DFT results

rock salt tin monoarsenide was studied in PET-MAD-S 1.6 (machine-learned potential), where its bulk modulus equals 69 GPa.
Within PBEsol, ε-elemental iron is found to have a bulk modulus of 332 GPa. Experimentally, Fe (bcc, Im-3m) has a bulk modulus of 160 GPa.
LiAgS2 (space group Pnnm) was studied in PET-OMAD-S (machine-learned potential), where its bulk modulus equals 40 GPa.
Within PET-OMat-S (machine-learned potential), GaB₅N₅P (space group P3m1) is found to have a bulk modulus of 255 GPa.
TaSiC₂ (space group P3m1) was studied in PET-MAD-S 1.6 (machine-learned potential), where its bulk modulus equals 210 GPa.
rock salt scandium monoarsenide (space group Fm-3m) was studied in r2SCAN, where its bulk modulus equals 92 GPa.
Within PBEsol, indium orthophosphate (space group I4₁/amd) is found to have a bulk modulus of 150 GPa. Experimentally, InPO4 (Cmcm) has a bulk modulus of 97 GPa (powder, synchrotron XRD in a diamond anvil cell).
TaMoCo4Ni2 (space group Amm2) was studied in EAM (force field), where its bulk modulus equals 146 GPa.